When SbGaSeTe2 (No. 160) (under an applied pressure of 2 GPa) is calculated with r2SCAN+rVV10, the volume is 27 Å³/atom.

We ran DFT-PBEsol on Co2NbMoSi4 (No. 115) and found that its volume is 13 Å³/atom.

Measurements on In2Ge2O7 (C2/m) find a volume of 12.54 Å³/atom (diffraction). We ran MACE-MPA-0 (machine-learned potential) on thortveitite-type In2Ge2O7 (C2/m) and found that its volume is 13 Å³/atom.

When Mo2CrTaN4 (P-3m1) is calculated with optB88-vdW, the volume is 10 Å³/atom.